Simulation summary

When Nb2Co3Rh3 (No. 69) is calculated with DFT (PBEsol), the calculated bandgap is 0.00 eV. When CuAgB2S4 (No. 82) is calculated with HSE06 hybrid DFT, the calculated bandgap is 2.96 eV. We ran r2SCAN meta-GGA on Ba2Sn3O8 (No. 12) (+1.5% (001) biaxial strain) (remark: without LO-TO splitting) and found that its ω_max(Γ) is 617 cm-1. We ran PET-OMAD-S (machine-learned potential) on Cd3ZnS3Te (No. 160) and found that its heat of formation is -0.57 eV/atom. When GeO2 (No. 33) is calculated with DFT (PBEsol), the volume is 15.6 A^3/atom. In the lab, GeO2 (P42/mnm) shows a volume of 9.20 Å³/atom (diffraction). When hcp Al (P63/mmc) is calculated with MS2, the density of states N(E) averaged over approximately EF ± 0.2 eV is 0.406 states/eV per atom and the average vF is 15.32 10⁵ m/s. We ran DFT-LDA on Zr3S2Se4 (No. 146) (at 1 GPa) and found that its volume is 22.3 A^3/atom. We ran mBEEF on Sr2ZnGa3 (No. 8) and found that its density of states N(E) averaged over approximately EF ± 0.2 eV is 0.341 states/eV per atom.